DFT results

According to MACE-MPA-0 (machine-learned potential), MnNiS2 [R-3m, #166] has a volume of 14.9 Å3/atom. In the lab, Ge0.75Sn0.25Te (alloy, R3m) shows a longitudinal speed of sound of 3 km/s (resonant ultrasound spectroscopy) and a transverse speed of sound of 1.6 km/s (resonant ultrasound spectroscopy). In the lab, SnGe3Te4 (alloy, R3m) shows a Poisson's ratio of 0.29 (resonant ultrasound spectroscopy at room temperature). At the PET-OMat-S (machine-learned potential) level, SnGe3Te4 [R-3m, #166] shows a second-order elastic constant C44 of 43.04 GPa, a Poisson's ratio (Hill) of 0.236, an aggregate compressional wave velocity VP of 3.528 km s⁻¹, a speed of sound (shear waves, polycrystal) of 2.074 km s⁻¹ and a Debye temperature ΘD from the average sound velocity of 224.2 K. According to DFT-PBE, NiO [Fm-3m, #225] (remark: not the ground state) has a net spin moment of 0.80 μB per atom. According to DFT-PBEsol, ZrNi6Ge3Si3 [P-6m2, #187] has an electronic density of states near the Fermi level (within about 0.4 eV) of 0.593 states/eV per atom. At the hybrid DFT (HSE06) level, Hg3Zn3S5Se [P3m1, #156] ((0001)-plane biaxial strain: -2%) shows a calculated band gap of 0.42 eV. At the DFT-PBE level, W3TlO9 [P6mm] (-3.6% biaxial strain in the (10-10) plane) shows a volume of 13.5 Å3/atom. According to vdW-DF-cx, ScInSiS [P3m1, #156] has an avg. Fermi velocity vF of 2.661 10⁵ m/s. At the PBE0@PBE level, Cs3Cl2Br [P-3m1] shows a calculated band gap of 6.69 eV. According to DFT (r2SCAN), Zr5Sn3O [P63/mcm] (+2.25% shear strain between [0001] and [1-100]) has a mean NN distance of 2.676 Å, a minimum distance from Sn to its nearest neighbors of 2.927 Å and a longest Sn–neighbour distance in the first coordination sphere of 3.728 Å. In the lab, Ba2PbO4 (I4/mmm) at ambient pressure shows a volume of 17.44 Å³/atom (diffraction). According to PET-OMat-S (machine-learned potential), Ruddlesden-Popper Ba2PbO4 (at a pressure of 5 GPa) has a volume of 17.5 Å3/atom. According to PET-MAD-S 1.6 (machine-learned potential), GaAl3NSb3 [Cm, #8] has a volume of 23.4 Å3/atom. At the DFT (LDA) level, WSbI [P-6m2, #187] (at a pressure of 3 GPa) shows an electronic density of states near the Fermi level (within about 0.2 eV) of 0.881 states/eV per atom.